First-principles data

- KO2Y (R-3m): G₀W₀@r²SCAN calculated G₀W₀ quasiparticle band gap 6.55 eV
- BrF2In (P4_2/mnm): G₀W₀@r²SCAN calculated G₀W₀ quasiparticle band gap 4.44 eV
- Bi2Ga4O9 (Pbam): G₀W₀@r²SCAN calculated G₀W₀ quasiparticle band gap 4.77 eV; vs measured: band gap = 2.75 eV (powder)
- BiSbO3(SeO4) (P-3): G₀W₀@r²SCAN calculated G₀W₀ quasiparticle band gap 4.68 eV
- Al4F24InK4Na4Tl3 (P-42m): G₀W₀@r²SCAN calculated G₀W₀ quasiparticle band gap 7.83 eV
- ZnGaIO6 (P312): G₀W₀@r²SCAN calculated G₀W₀ quasiparticle band gap 1.91 eV
- Al3F22Ga5 (P1): G₀W₀@r²SCAN calculated G₀W₀ quasiparticle band gap 8.25 eV
- Nb3O20V5 (P4): G₀W₀@r²SCAN calculated G₀W₀ quasiparticle band gap 3.02 eV
- TlIn4O5(OH)Cl4 (Cmc21): G₀W₀@r²SCAN calculated G₀W₀ quasiparticle band gap 2.27 eV
- AsGeO6Tl (P312): G₀W₀@r²SCAN calculated G₀W₀ quasiparticle band gap 2.67 eV
- GaO (Pbca): G₀W₀@r²SCAN calculated G₀W₀ quasiparticle band gap 3.61 eV
- N4SrTa2 (Cmcm): G₀W₀@r²SCAN calculated G₀W₀ quasiparticle band gap 1.02 eV
- post-aragonite strontium carbonate: G₀W₀@r²SCAN calculated G₀W₀ quasiparticle band gap 8.08 eV
- AlFO4Sr3 (P4/nmm): G₀W₀@r²SCAN calculated G₀W₀ quasiparticle band gap 5.66 eV
- KMgAs (P4/nmm): G₀W₀@r²SCAN calculated G₀W₀ quasiparticle band gap 2.52 eV
- CsLa2PS2 (R-3m): G₀W₀@r²SCAN calculated G₀W₀ quasiparticle band gap 1.25 eV
- InO8RbW2 (C2/c): G₀W₀@r²SCAN calculated G₀W₀ quasiparticle band gap 5.18 eV
- Ba2IO4P (P2_1/c): G₀W₀@r²SCAN calculated G₀W₀ quasiparticle band gap 6.85 eV
- BiK2NaO4 (P2/c), against: water: G₀W₀@r²SCAN calculated G₀W₀ quasiparticle band gap 3.27 eV
- Br4F8Sn3 (P2_1/c): G₀W₀@r²SCAN calculated G₀W₀ quasiparticle band gap 4.47 eV
- GeLiSe2 (P2_1/c), against: water: G₀W₀@r²SCAN calculated G₀W₀ quasiparticle band gap 2.73 eV; vs measured: GeLiSe2 (triclinic): band gap = 2.08 eV
- F2Ga6O10Sn (Cm): G₀W₀@r²SCAN calculated G₀W₀ quasiparticle band gap 4.61 eV
- rocksalt strontium monotelluride (Fm-3m): G₀W₀@r²SCAN calculated G₀W₀ quasiparticle band gap 3.29 eV; vs measured: smallest direct gap = 3.6 eV (optical spectroscopy)
- BiNa3O5Sr (C2/m), against: water: G₀W₀@r²SCAN calculated G₀W₀ quasiparticle band gap 3.55 eV
- AlAs2CsLi2 (Ibam): G₀W₀@r²SCAN calculated G₀W₀ quasiparticle band gap 2.56 eV
- Cs10Mg7Zn3As10 (Pmm2): G₀W₀@r²SCAN calculated G₀W₀ quasiparticle band gap 1.59 eV
- UO2(SeO4) (uranyl selenate) (P2_1/c): G₀W₀@r²SCAN calculated G₀W₀ quasiparticle band gap 5.69 eV
- KAlOS (Cmce): G₀W₀@r²SCAN calculated G₀W₀ quasiparticle band gap 5.77 eV
- BiO4Sc (Cmmm): G₀W₀@r²SCAN calculated G₀W₀ quasiparticle band gap 1.99 eV
- Bi2F4O (Cmcm): G₀W₀@r²SCAN calculated G₀W₀ quasiparticle band gap 4.63 eV
- KO2Sc (R-3m): G₀W₀@r²SCAN calculated G₀W₀ quasiparticle band gap 6.31 eV
- Mg6NaO12Rb3Sn2 (C2/m): G₀W₀@r²SCAN calculated G₀W₀ quasiparticle band gap 5.93 eV